bct tin (I4/mmm, No. 139)
functional: DFT (LDA)
elastic stiffness c13: 53.30 GPa
elastic stiffness c33: 75.89 GPa
elastic stiffness c44: 10.39 GPa
Voigt-Reuss-Hill Poisson ratio ν_VRH: 0.404
isotropic aggregate VP: 3.066 km/s
S-wave velocity of the polycrystalline material: 1.233 km/s
lab value: Sn (I41/amd): Poisson's ratio 0.36, longitudinal speed of sound 3.43 km/s, transverse speed of sound 1670 m/s (298 K, rolled)

BaBrLuTe2 (P4/mmm, No. 123)
functional: DFT-PBEsol
elastic stiffness c13: 13.13 GPa
elastic stiffness c33: 98.51 GPa
elastic stiffness c44: 12.02 GPa
Voigt-Reuss-Hill Poisson ratio ν_VRH: 0.285
isotropic aggregate VP: 3.358 km/s
S-wave velocity of the polycrystalline material: 1.842 km/s